Calculated properties

We ran r2SCAN+D3(BJ) on Zn2HgCdTe4 (I-4) and found that its directional harmonic mean hole mass ⟨1/m_h*⟩⁻¹ is 0.174 m0. When Ca2H2BrI (P4mm) is calculated with HSE06, the formation energy from the elements is -1.4 eV/atom. When AlNiCo2 (P4/mmm) is calculated with r²SCAN (remark: without LO-TO splitting), the highest-frequency Γ mode without LO–TO splitting is 354 cm⁻¹. When Pd3S2 (R32) is calculated with PBEsol+DMFT, the max. long-lived d moment (PM state) is 0.038 μB, the largest unscreened (instantaneous) d-shell local moment is 0.861 μB and the quasiparticle mass renormalisation is 1.098. We ran HSE06 on Cu2Co (P-3m1) (remark: doubtful) and found that its lowest optical phonon frequency at Γ (imaginary shown as negative) is 63.92 cm⁻¹. We ran r²SCAN on Zn3Se2Te (Imm2) (+1.5% biaxial strain in the (001) plane) and found that its E(ε) − E(0) is 2.552 meV/atom and its average in-plane normal stress (+ tensile, − compressive) is 1.090 GPa. We ran r²SCAN on CaBa2Te3 (P-3m1) and found that its cell parameter a is 4.828 Å, its lattice constant c is 11.87 Å, its D_calc is 4.832 g/cm^3 and its ⟨d_NN⟩ is 3.385 Å. When HfSe3 (P21/m) (-0.75% uniaxial strain along [010]) is calculated with HSE06+D3(BJ), the V/N is 22 Å3/atom. When GeAlSbSe (P3m1) is calculated with EV93, the effective mass of electrons is 0.19 m0. We ran LDA (VWN) on Pt2MoW (Pmmm) (on the lattice of WMoRh2) (remark: doubtful) and found that its avg. Fermi velocity v_F is 3.459 10⁵ m/s. When Pb4SSe3 (P4/mmm) is calculated with HSE06, the V/N is 29 Å3/atom. When scheelite WCaO4 is calculated with PBEsol, the formation energy from the elements is -2.7 eV/atom. Experimentally, it has a formation enthalpy of -1645 kJ/mol (298 K, Barin's thermochemical tables).